Computed values

Crystal  Space group  Case  Method  Calculated lowest direct bandgap [eV]  expt.
monoclinic ordered Hf0.5Zr0.5Se2  C2/m, monoclinic  2D sheet, 2 layers  HSE06@PBE  1.323  -
hexagonal MgZnNF  P-6m2, hexagonal  -  HSEsol  0.998  -
orthorhombic SiO2  Pna21, orthorhombic  (010) slab, 10.6 Å film  HSE06@PBE  5.698  bulk SiO2 (P42/mnm): optical gap = 8.75 eV (single crystal, 290 K, optical absorption threshold)
periclase (MgO)  -  (001) slab, 8.3 Å film  HSE06@PBE  5.198  bulk MgO (Fm-3m): band gap = 7.6 eV
zincblende CuCl  F-43m, cubic  -  DFT-r2SCAN  0.954  band gap = 3.31 eV
rhombohedral perovskite LaAlO3  -  -  PBE0  6.302  band gap = 5.6 eV (single crystal, optical measurement)
tetragonal Ga2AlPAs2  I-4m2, tetragonal  (100) slab, 7.9 Å film  HSE06@PBE  2.269  -
rhombohedral CdCl2  R-3m, rhombohedral  2D sheet, 3 layers  DFT (LDA)  3.726  bulk CdCl2 (R-3m): band gap = 6.4 eV (single crystal, near-normal-incidence reflectance)
GeSi2N4  P21/m  -  HSE06@PBE  5.017  -
monoclinic ordered In0.25Ga0.75P0.5As0.5  Cm, monoclinic  (010) slab, 6.0 Å film  HSE06@PBE  1.275  -
trigonal MoSSe  P3m1, trigonal  2D sheet, 2 layers  DFT-HSE06  2.213  -
hexagonal Hg3AsSe4I  P63mc, hexagonal  -  DFT (LDA)  1.088  -
orthorhombic Li2HOI  Pnma, orthorhombic  (001) slab, 13.2 Å film  DFT-PBE  3.760  -
orthorhombic HfGeO4  Cmmm, orthorhombic  (010) slab, 13.4 Å film  DFT-PBEsol  1.180  -
orthorhombic LiGe2N3  Cmc21, orthorhombic  (110) slab, 4.8 Å film  DFT-PBEsol  2.159  bulk LiGe2N3 (Cmc21): band gap = 4.16 eV
chalcopyrite CuInSe2  I-42d, tetragonal  (110) slab, 4.1 Å film  revPBE+D3  1.358  bulk CuInSe2 (chalcopyrite, I-42d): band gap = 0.98 eV
orthorhombic Si2N2O  Cmc21, orthorhombic  (010) slab, 11.0 Å film  DFT-PBE  3.471  -
zincblende AlSb  -  (110) slab, 8.8 Å film  DFT-PBEsol  1.250  bulk AlSb (F-43m): smallest direct gap = 2.32 eV
zircon-type BTaO4  -  (110) slab, 13.2 Å film  DFT-PBEsol  3.369  -
cubic CsO4Cl  -  -  PBE0@PBE  8.246  -
MgHg3ZnTe5  Imm2  -  DFT-r2SCAN  0.514  -
W2S3Se  Cm  sheet, 3 layers  DFT-PBEsol  1.382  -
2H-WTe2  -  2D sheet, 2 layers  DFT-r2SCAN  1.158  -
orthorhombic ordered Cs0.5Rb0.5O  Imm2, orthorhombic  (100) slab, 10.5 Å film  DFT-PBEsol  0.960  -
alpha-cristobalite GeO2  P41212, tetragonal  (100) slab, 9.9 Å film  DFT-r2SCAN  3.859  bulk GeO2 (rutile, P42/mnm): band gap = 4.68 eV
rhombohedral ordered Mg0.5Zn0.5S  R3m, rhombohedral  -  HSE06@PBE  3.611  -
monoclinic BiSbSeTe2  C2/m, monoclinic  2D sheet, 1 layer  DFT (LDA)  1.116  -
rhombohedral InTe  R3m, rhombohedral  -  DFT-HSE06  0.815  InTe (tetragonal TlSe-type, I4/mcm): band gap = 0.4 eV (77 K, scanning tunnelling spectroscopy)
wurtzite GaP  P63mc  (10-10) surface, 6.7 Å film  HSE06@PBE  2.423  GaP (P63mc): band gap = 2.19 eV (nanostructure, film, 10 K, photoluminescence excitation)
Hf2S3Se  Cm  sheet, 2 layers  DFT-HSE06  1.570  -
monoclinic BiSbTe3  C2/m, monoclinic  2D sheet, 1 layer  PBE0@PBE  1.993  -
rhombohedral PbTiCl6  R3, rhombohedral  -  DFT-PBEsol  2.008  -